TASK gives CsRbH2S2 (space group Pm) (+1.5% biaxial strain in the (100) plane) a computed minimum direct band gap of 5.548 eV. DFT (r2SCAN) predicts that Pb2MgSSe2 (space group Imm2) (+1.5% uniaxial strain parallel to [100]) has a computed minimum direct band gap of 1.528 eV. DFT (LDA) predicts that RbAlC2O6 (space group R-3) has a computed minimum direct band gap of 5.080 eV. TASK predicts that Rh2O3(II)-type Ga2O3 has a computed minimum direct band gap of 4.464 eV. When Ga2O3 (β, monoclinic, C2/m) is measured, the smallest direct gap is 4.76 eV. N12 predicts that BiBr3 (space group C2/m) ((001) plane strained biaxially by +1%) has a computed minimum direct band gap of 2.716 eV. LDA (VWN) predicts that t-Se has a computed minimum direct band gap of 0.930 eV. In experiments on Se (P3121), the smallest direct gap is 1.95 eV (at an unstated temperature). hybrid DFT (HSE06) gives CsAuCaTe2 (space group Cmme) a computed minimum direct band gap of 2.737 eV. hybrid DFT (HSE06) predicts that Y2ScInN4 (space group Cmmm) (-1.2% biaxial strain in the (001) plane) has a computed minimum direct band gap of 1.873 eV. r2SCAN0 predicts that KInS2 (space group P3m1) has a computed minimum direct band gap of 3.663 eV. TPSS gives HfZrPtSe6 (space group P3m1) (shear strain of +1.12% between the [11-20] and [1-100] directions) (remark: doubtful: the gap is so narrow that the bands may be crossed or inverted) a computed minimum direct band gap of 0.867 eV. vdW-DF2 predicts that InBiTe2 (space group R3m) has a computed minimum direct band gap of 0.571 eV. SCAN+rVV10 predicts that AgCuCdSiSe4 (space group I-4) (fixed AgCuZnSiSe4 cell) has a computed minimum direct band gap of 0.881 eV.